DFT results

Crystal & Symmetry & System & Method & Remark & Result & experiment \\
\hline
CdZnO₂ & R3m & -1% (0001) biaxial strain & GGA-PBE & - & energy relative to the unstrained cell 1.522 meV/atom; mean in-plane stress, positive in tension -1.538 GPa & - \\
TiTaB₂ & R-3m & - & GGA-PBE & - & density 8.745 g/cm³; mean distance to the nearest neighbour 2.277 Å; lattice constant a 3.232 Å; lattice constant c 15.77 Å; mean distance from the B site to its 6 nearest neighbours 2.282 Å & - \\
Si & I-43m & +1.2% uniaxial strain along [001] & GGA-PBE & without LO-TO splitting & top optical phonon 508 cm-1 & unstrained Si (diamond cubic, Fd-3m): highest zone-centre phonon = 520.4 cm⁻¹ (Raman spectroscopy) \\
Y₂CO & R-3m & - & TPSS & doubtful: it includes the strain energy of another functional's geometry & energy of formation -1.89 eV/atom & - \\
NbW2Mo & Cmm2 & - & PET-MAD-S 1.6 (machine-learned potential) & - & volume 16.4 Å³/atom & - \\
pyrochlore Ir₂Pb₂O₇ & - & -1% (111) biaxial strain & GGA-PBEsol & - & lattice constant a 10.22 Å; density 11.34 g/cm³; mean distance to the nearest neighbour 2.045 Å; shortest distance from Pb to its first shell of neighbours 2.211 Å; longest distance from Pb to its first shell of neighbours 2.219 Å; strain normal to the (111) plane 0.635 % & - \\
scheelite-type hafnium(IV) silicate & - & - & CHGNet 0.3.0 (machine-learned potential) & - & volume 9.9 Å³/atom & HfSiO4 (I41/amd): volume = 10.73 Å³/atom (diffraction) \\
lead zirconate titanate 50/50 & P4/mmm & - & SevenNet-l3i5 (machine-learned potential) & - & elastic constant C44 69.07 GPa; Poisson's ratio (Hill average) 0.293; longitudinal speed of sound in a polycrystal 5.824 km/s; transverse speed of sound in a polycrystal 3.151 km/s; elastic Debye temperature 437.6 K & - \\
strontium aluminum tantalate & P4/mmm & - & GGA-PBE & doubtful: it includes the strain energy of another functional's geometry & energy of formation -3.02 eV/atom & - \\
R-phase bismuth iron oxide & - & at p = 20 GPa & PBEsol+U & - & mean electron mass 0.83 m_e & - \\
rhombohedral cesium tribromogermanate & - & - & GGA-PBE & - & calculated band gap 0.50 eV & - \\
rocksalt mercury(II) telluride & - & - & DFT-LDA & - & volume 26.7 Å³/atom & HgTe (F-43m): volume = 33.85 Å³/atom (diffraction) \\
LiBiV₄O₁₂ & P-1 & - & LAK & - & volume 12.2 Å³/atom & - \\
LaSc₂AlN₄ & P2/m & - & r²SCAN & - & bulk modulus 171 GPa & - \\
Mg₁₄CdSb & P-6m2 & - & r²SCAN+rVV10 & - & calculated band gap 0.00 eV & - \\
Fe2PtPd9 & P4/mmm & - & GGA-PBEsol & - & volume 14.2 Å³/atom & - \\
perovskite barium metastannate & - & at p = 6 GPa & PW91 & - & calculated band gap 0.59 eV & BaSnO3 (perovskite, Pm-3m) at ambient pressure: band gap = 3.1 eV \\
LiH & Fm-3m & -3.6% biaxial strain in the (111) plane, other dimensions held & PBE+D2 & - & energy relative to the unstrained cell 10.54 meV/atom; mean in-plane stress, positive in tension -7.162 GPa & - \\
awaruite (Ni₃Fe) & - & - & GGA-PBEsol & - & net moment 1.18 μB/atom & saturation moment per atom = 1.2 μB (Cu3Au type, ordered, approximate) \\
Nb5Mn5Si6 & P31m & - & PET-OMat-S (machine-learned potential) & without LO-TO splitting & top optical phonon 414 cm-1 & - \\
KInS2 & R-3m & -0.75% biaxial strain in the (0001) plane & GGA-PBEsol & - & static permittivity 12.5 & - \\
RuMnO₄ & Cmmm & - & GGA-PBEsol & doubtful & lattice constant a 6.280 Å; lattice constant b 6.371 Å; lattice constant c 2.913 Å; density 6.269 g/cm³; mean distance to the nearest neighbour 1.891 Å & - \\
Ga₃Al₂N₅ & R3m & -0.75% (0001) biaxial strain & r²SCAN & - & strain normal to the (0001) plane 0.293 % & - \\
Ge₅Si₃ & P3m1 & -1% [11-20] uniaxial strain & Tersoff (force field) & - & energy relative to the unstrained cell 0.978 meV/atom; uniaxial stress, positive in tension -1.446 GPa & - \\